Simulation summary

| compound | space group | case | method | atomic volume [A^3/atom] | experiment |
|---|---|---|---|---|---|
| Hf2N (dihafnium nitride) | P42/mnm | +2% equibiaxial strain in (001) | PET-OMat-S (machine-learned potential) | 16 | - |
| Ta2O5 (tantalum pentoxide) | Cmmm | +0.75% equibiaxial strain in (001) | PBE | 14 | unstrained Ta2O5 (Pmmm): volume = 12.73 Å³/atom (diffraction) |
| TiSiC2 | P63mc | +1% equibiaxial strain in (0001) | PBE | 12 | - |
| Sn2Ge3Si3 | Cm | - | PBE | 25 | - |
| In4PSb3 | Pmm2 | - | LDA | 31 | - |
| Cd4Cu4AsP3 | P-43m | - | r2SCAN | 18 | - |
| scandium gallium aluminum oxide Sc2GaAlO6 | P-6m2 | -3.6% equibiaxial strain in (0001) | r2SCAN | 10 | - |
| TaSbV2O10 | P4 | - | PET-OMat-S+D3(BJ) (machine-learned potential) | 13 | - |
| titanium niobium carbide Ti3Nb3C4 | P-3m1 | at 2.5 gigapascals | r2SCAN | 13 | - |
| MgZnO2 | P3m1 | - | PBEsol | 12 | - |
| CaCo2ZrO6 | R32 | at 1.5 GPa | PBEsol | 10 | - |
| potassium silver bismuth antimonide K2AgBiSb2 | P-4m2 | - | RPBE | 37 | - |
| Fe-Co-Pt compound FeCoPt | Imm2 | uniaxial strain ∥ [010]: +1% | PBEsol | 12 | - |
| cobalt hafnium silicide Co2HfSi2 | I4/mmm | +0.8% equibiaxial strain in (001) | PBE | 13 | - |
| MgSiO3 (magnesium metasilicate) | R32 | uniaxial strain ∥ [1-100]: -1.2% | PBE | 9 | unstrained MgSiO3 (Pbca): volume = 10.39 Å³/atom (diffraction) |
| YScInN3 | C2/m | C2/m order with 71% unlike pairs | r2SCAN | 13 | - |
| Ge2Au2Te5 | P-3m1 | - | rev-vdW-DF2 | 27 | - |
| hafnium vanadium oxide HfVO4 | P-4m2 | - | PBEsol | 10 | - |
| InPtAgGa | F-43m | - | PBE | 18 | - |
| SiGe2N4 | P21/m | - | PBE | 12 | - |
| pyrite-type platinum diantimonide | - | - | PBE | 24 | volume = 22.28 Å³/atom (diffraction) |
| Pt-Ga-Bi compound Pt2GaBi | Pmmn | -3% equibiaxial strain in (001) | PBEsol | 19 | - |
| nickel manganese tin oxide NiMn2SnO6 | R3 | +3% equibiaxial strain in (0001) | PBE | 11 | - |
| Ge5Si | Imm2 | +0.5% biaxial strain in the (001) plane | optB88-vdW | 24 | - |